| formula | space group | system | method | result | observed |
|---|---|---|---|---|---|
| Li3AlP2 | P42/mcm | - | HSE06 hybrid DFT | formation enthalpy -0.83 eV per atom | - |
| CuSi₂P₃ | #9 | spin polarisation off | r2SCAN meta-GGA | mean atomic volume 17.8 Å3/atom | - |
| sodium lithium chromium oxide NaLiCrO₄ | #24 | - | r2SCAN meta-GGA | ρ 2.77 g/cc; E_hull (compound itself excluded from the hull) 29 meV atom⁻¹; cohesive energy of the solid 4.57 eV per atom | - |
| CsIO₄ (cesium metaperiodate) | #88 | - | r²SCAN+rVV10 | mean atomic volume 20.8 Å3/atom | CsIO4 (Pnma): volume = 21.20 Å³/atom (diffraction) |
| LiInMo3O8 | P3m1 | - | G0W0 with the Bethe-Salpeter equation (from r²SCAN) | calculated optical bandgap at the G0W0/BSE level 1.97 eV; energy of the lowest-lying direct excitonic state at the G₀W₀+BSE level 1.97 eV; calculated electron–hole binding energy counted in the optical gap E_opt 0.72 eV | - |
| cadmium tin sulfide Cd₂SnS₄ | #74 | compare: mixture | PBE against the same mixture | PBE decomposition energy Ed (compound minus competing-phase mixture) 52 meV atom⁻¹ | - |
| LiMn2O4 | Imma | - | r²SCAN+U | largest site-resolved magnetic moment 3.33 μB; saturation magnetic polarisation Js 0.00 T; lowest energy among non-FM spin configurations, referenced to FM -10 meV per magnetic atom | - |
| strontium gadolinium cobalt oxide SrGdCoO₄ | #107 | - | r²SCAN+U | ρ 7.20 g/cc; E_hull (compound itself excluded from the hull) 18 meV atom⁻¹ | - |